r²SCAN50 gives ZnCuAgSiS₄ (I-4, No. 82) a theoretical direct band gap of 5.167 eV.
SCAN gives Al₅P₂Bi₃ (Imm2, No. 44) a theoretical direct band gap of 0.158 eV.
r²SCAN0 predicts that ordered MgIn₁.₅Ga₀.₅O₄ (R-3m, No. 166) has a theoretical direct band gap of 4.867 eV.
HSE06 gives Li₂SiTe₃ (Imm2, No. 44) a theoretical direct band gap of 0.903 eV and a hole effective mass mh* harmonically averaged over directions of 0.678 m₀.
Experiment gives Al3YB4O12 (R32) at ambient pressure an optical gap of 7.29 eV (vacuum-ultraviolet transmission cutoff). HSE12s gives YAB (Al₃YB₄O₁₂) (pressure: 4 GPa) a theoretical direct band gap of 7.901 eV.
r²SCAN gives BaBiCuTe2Se (Cmc21) a theoretical direct band gap of 0.892 eV.
HSE06 predicts that Pb₂Hg₃S₂Te₃ (Cm, No. 8) (using the Cd₂Hg₃S₂Te₃ cell parameters) has a theoretical direct band gap of 0.939 eV.
HSE06 predicts that Al₅InAs₄Sb₂ (P3m1, No. 156) has a theoretical direct band gap of 0.266 eV.
Experiment gives unstrained Ba2OTe (P4/nmm) a band gap of 2.93 eV (single crystal, optical absorption edge). HSE06 predicts that Ba₂OTe (P4/nmm, No. 129) (under biaxial strain of -3% in the (001) plane, other dimensions fixed) has a theoretical direct band gap of 2.539 eV, a median optical transition energy of 6.652 eV, a ΔE vs. the undeformed cell of 21.64 meV atom⁻¹ and a mean in-plane stress (negative in compression) of -3.733 GPa.
GW (G0W0@r²SCAN) predicts that a two-dimensional crystal of ordered WSSe₀.₅Te₀.₅ has a theoretical direct band gap of 2.323 eV.
r²SCANh gives InMn₂CuS₄ (I-42m, No. 121) a theoretical direct band gap of 2.240 eV and a maximum spin magnetic moment on a single atom of 4.396 μB.
HSE06+D3 gives TaOBr₃ (Aem2, No. 39) a theoretical direct band gap of 3.571 eV and a hole effective mass mh* harmonically averaged over directions of 3.013 m₀.
LDA gives TlRbF₂ (Amm2, No. 38) a theoretical direct band gap of 2.736 eV.
HSE06 gives Al3B3N3SbP2 (P31m) (-0.75% biaxial strain in the (0001) plane) a theoretical direct band gap of 1.357 eV, a median optical transition energy of 6.741 eV, a ΔE vs. the undeformed cell of 1.886 meV atom⁻¹ and a mean in-plane stress (negative in compression) of -3.268 GPa.
HSE06@PBE predicts that ordered AlP₀.₂₅As₀.₇₅ (Amm2, No. 38) has a theoretical direct band gap of 2.072 eV.
mBEEF predicts that WAlInO₆ (P-31c, No. 163) has a theoretical direct band gap of 3.231 eV.
DD-r²SCANH predicts that NbBiCa₂O₆ (C2/m, No. 12) (-2% uniaxial strain parallel to [010]) has a theoretical direct band gap of 3.534 eV.
ωB97X predicts that HgCdBeSe₃ (P3m1, No. 156) (under biaxial strain of +1% in the (0001) plane, other dimensions fixed) has a theoretical direct band gap of 5.553 eV.
HSE06+D3 predicts that Sc6S2Se2Te5 (C2/m) (at 1 GPa) has a theoretical direct band gap of 1.378 eV.
HSE06 predicts that NiBaO₂ (Cmcm, No. 63) (under biaxial strain of +2.4% in the (100) plane, other dimensions fixed) has a theoretical direct band gap of 3.050 eV, a hole effective mass mh* harmonically averaged over directions of 1.902 m₀ and a mean in-plane stress (negative in compression) of 4.298 GPa.
HSE06 gives PdSrCl₆ (R-3, No. 148) a theoretical direct band gap of 2.669 eV, a VRH shear modulus G of 9.53 GPa, a VRH Young's modulus of 24.77 GPa, an elastic stiffness coefficient c11 of 31.87 GPa, an elastic stiffness coefficient c12 of 10.50 GPa and an elastic stiffness coefficient c13 of 15.83 GPa.
vdW-DF2 predicts that PtCdLa₂O₆ (R-3, No. 148) (-1.2% uniaxial strain parallel to [1-100]) has a theoretical direct band gap of 1.914 eV.
GW (G0W0@PBE) predicts that MgCdSe2 (P3m1) has a theoretical direct band gap of 2.420 eV.
HSE06 predicts that InSnO3 (P-31m) has a theoretical direct band gap of 2.440 eV.